DFT results

1. BeAs (space group P2₁/m): DFT (r2SCAN) atomic volume 16.4 Å^3/atom
2. YOBr₂ (space group C2/m): r2SCAN+rVV10 atomic volume 23.4 Å^3/atom
3. KInO₂ (space group P6₃/mmc): DFT (r2SCAN) atomic volume 14.5 Å^3/atom
4. KCaP (space group Pnma): r2SCAN+rVV10 atomic volume 28.0 Å^3/atom
5. Lu2PtCO2 (space group Immm): r2SCAN+rVV10 atomic volume 14.2 Å^3/atom
6. LaYAg (space group Pnma): DFT (r2SCAN) atomic volume 29.6 Å^3/atom
7. LiSbSe₂ (space group Cm): r2SCAN+rVV10 atomic volume 23.8 Å^3/atom
8. ScAg2Al (space group Fm-3m): DFT (r2SCAN) atomic volume 17.6 Å^3/atom [experiment: volume = 17.68 Å³/atom (diffraction)]
9. TiSn₂O₄ (space group P4₂/mbc): DFT (r2SCAN) atomic volume 15.4 Å^3/atom
10. SrCdSi2O6 (space group C2/c): DFT (r2SCAN) atomic volume 12.7 Å^3/atom
11. CsCuF₄ (space group I4/mcm): DFT (r2SCAN) atomic volume 19.7 Å^3/atom
12. Li2BeF4 (space group Fd-3m): r2SCAN+rVV10 atomic volume 8.1 Å^3/atom [experiment: Li2BeF4 (R-3): volume = 10.82 Å³/atom (diffraction)]
13. Y₃BCF (space group P-3m1): DFT (r2SCAN) atomic volume 17.9 Å^3/atom
14. antiperovskite Ca₃BiN: DFT (r2SCAN) atomic volume 23.3 Å^3/atom [experiment: volume = 23.36 Å³/atom (diffraction)]
15. K2LiAlH3F3 (space group R3m): DFT (r2SCAN) atomic volume 12.0 Å^3/atom
16. BaPbO₂ (space group C2/m): r2SCAN+rVV10 atomic volume 19.8 Å^3/atom
17. lithium diselenide (space group P6₃/mmc): DFT (r2SCAN) atomic volume 19.5 Å^3/atom
18. zircon-type scandium vanadate (space group I4₁/amd): DFT (r2SCAN) atomic volume 11.7 Å^3/atom [experiment: volume = 11.79 Å³/atom (296 K, diffraction)]
19. Zr₃ReOs₂Sn₃ (space group P-62m): DFT (r2SCAN) atomic volume 19.1 Å^3/atom
20. AgZn₂ (space group Fd-3m): DFT (r2SCAN) atomic volume 15.0 Å^3/atom
21. Sr₄NiPt (space group R-3m): DFT-PBEsol atomic volume 35.8 Å^3/atom
22. LiSrGaN₂ (space group P2/m): r2SCAN+rVV10 atomic volume 12.8 Å^3/atom [experiment: LiSrGaN2 (C2/m): volume = 13.00 Å³/atom (diffraction)]
23. BaCu2S2 (space group Pnma): DFT (r2SCAN) atomic volume 19.3 Å^3/atom [experiment: volume = 19.67 Å³/atom (diffraction)]
24. YSiH (space group Cmcm): DFT (r2SCAN) atomic volume 15.1 Å^3/atom
25. PdAu4 (space group I4/m): DFT (r2SCAN) atomic volume 16.9 Å^3/atom
26. paraelectric LiNbO3 (space group R-3c): DFT (r2SCAN) atomic volume 10.6 Å^3/atom [experiment: volume = 10.29 Å³/atom (diffraction)]
27. MgPd₄Al₂Si (space group P4/mmm): DFT (r2SCAN) atomic volume 14.3 Å^3/atom
28. antimony sulfochloride (space group Pm): r2SCAN+D4 atomic volume 28.9 Å^3/atom
29. Bi₂SnSe₄ (space group R3m): r2SCAN+rVV10 atomic volume 28.8 Å^3/atom
30. Tl₂PbGeI₆ (space group R3): DFT (r2SCAN) atomic volume 44.0 Å^3/atom
31. Ag₂Cu₃AuI₆ (space group P-4m2): optB86b-vdW atomic volume 28.3 Å^3/atom
32. CaLuAgS₃ (space group C2/m): DFT-PBEsol atomic volume 20.6 Å^3/atom